DFT results

r2SCAN+rVV10, corrected for spin-orbit coupling gives K2WO4 (C2/m) a formation energy of -2.38 eV per atom. As measured, it has a formation enthalpy of -1582 kJ/mol (298.15 K, assessed thermochemical value).

rVV10 gives CaC2-type strontium carbide a formation energy of -0.10 eV per atom. As measured, it has a formation enthalpy of -18 kcal/mol (298 K).

revPBE+D3 predicts that In₅CoCe (P4/mmm) has a formation energy of -0.26 eV per atom.

BLYP predicts that AlB2-type magnesium diboride has a formation energy of -0.19 eV per atom. Measurements on it find a formation enthalpy of -51.5 kJ/mol, or -0.178 eV/atom (calorimetry).

HSE06, corrected for spin-orbit coupling gives triclinic thallium antimony sulfide a formation energy of -0.32 eV per atom.

BLYP gives Ba2BiInSe5 (Cmc21) a formation energy of -1.25 eV per atom.

SCAN predicts that rock-salt yttrium antimonide has a formation energy of -1.29 eV per atom. Experimentally, YSb (Fm-3m) has a formation enthalpy of -1.15 eV/atom (NaCl type).

BLYP predicts that PbTl$_4$Te$_3$ (No. 140) has a formation energy of -0.37 eV per atom.

optB88-vdW gives rutile cobalt fluoride a formation energy of -1.91 eV per atom. In the lab, it shows a formation enthalpy of -2.32 eV/atom (tetragonal, 298 K).

PBE0 predicts that sulvanite copper niobium sulfide (No. 215) has a formation energy of -0.76 eV per atom.

PET-OMat (a learned potential that was trained on PBE), at its own relaxed structure and not DFT's predicts that Au$_3$Tm (No. 59) has a formation energy of -0.74 eV per atom.

hybrid DFT (HSE06) predicts that thorium sesquisulfide (No. 62) has a formation energy of -2.17 eV per atom. As measured, it has a formation enthalpy of -1084 kJ/mol (298.15 K).

r2SCAN, corrected for spin-orbit coupling predicts that Zn$_2$Te$_3$O$_8$ (No. 15) has a formation energy of -1.27 eV per atom. When it is measured, the formation enthalpy is -1722 kJ/mol (powder, 298.15 K, acid-solution calorimetry in 5 N HCl).

optB88-vdW predicts that β-potassium hexafluoroaluminate has a formation energy of -3.41 eV per atom. In the lab, K3AlF6 (I41/a) shows a formation enthalpy of -3358.1 kJ/mol, or -3.4804 eV/atom.

DFT (PBEsol) predicts that Ag$_2$Sc (No. 139) has a formation energy of -0.34 eV per atom.

r2SCANh predicts that cobalt antimonate (No. 136) has a formation energy of -1.59 eV per atom.

MACE-MPA-0 (a learned potential that was trained on PBE), at its own relaxed structure and not DFT's gives CrB-type nickel monoboride a formation energy of -0.25 eV per atom. Experimentally, it has a formation enthalpy of -46.4 kJ/mol (orthorhombic, 298 K).

BEEF-vdW predicts that half-Heusler SnPtMn has a formation energy of -0.35 eV per atom.

optB86b-vdW gives BaKB$_5$O$_9$ (No. 14) a formation energy of -2.68 eV per atom.

PBE+D3 predicts that thenardite (sodium sulphate) (No. 70) has a formation energy of -1.88 eV per atom. As measured, Na2SO4 (Fddd) has a formation enthalpy of -1387.1 kJ/mol (298.15 K).

r2SCAN0 predicts that M-fergusonite samarium niobate has a formation energy of -3.50 eV per atom.

revPBE+D3 predicts that niobium triselenide (No. 11) has a formation energy of -0.70 eV per atom.

HSE06, corrected for spin-orbit coupling predicts that SnMn$_3$ (No. 194) has a formation energy of -0.05 eV per atom.

vdW-DF-cx gives RbScSe$_2$O$_6$ (No. 186) a formation energy of -1.82 eV per atom.

HSEsol predicts that 8H hexagonal perovskite Ta$_3$Ba$_4$LiO$_{12}$ has a formation energy of -3.15 eV per atom.

BLYP gives scacchite (MnCl2) (R-3m) (remark: it relaxed far from the starting structure) a formation energy of -1.18 eV per atom. When it is measured, the formation enthalpy is -481.4 kJ/mol, or -1.663 eV/atom (298 K, quoted from the National Bureau of Standards tables).

revTPSS predicts that InBa$_3$S$_4$Cl (No. 140) has a formation energy of -1.90 eV per atom.

revTPSS predicts that osmium ditelluride (No. 205) has a formation energy of -0.06 eV per atom.

DFT (PBE) gives cotunnite-type stannous chloride a formation energy of -1.05 eV per atom. In experiments on it, the formation enthalpy is -325.1 kJ/mol (298 K).

revPBE+D3 gives inverse spinel magnesium ferrite (No. 74) (remark: D3 may have made this false) a formation energy of -1.72 eV per atom. Experiment gives MgFe2O4 (alloy, Fd-3m) a formation enthalpy of -1441 kJ/mol, or -2.134 eV/atom (298.15 K, assessed experimental thermochemistry).

DFT (PBE) gives beta-magnesium silicide a formation energy of -0.15 eV per atom. As measured, it has a formation enthalpy of -67 kJ/mol.

DFT (PBEsol) gives PrNi (Cmcm) a formation energy of -0.25 eV per atom. Experimentally, it has a formation enthalpy of -56.2 kJ/mol, or -0.291 eV/atom (298 K, high temperature calorimetry).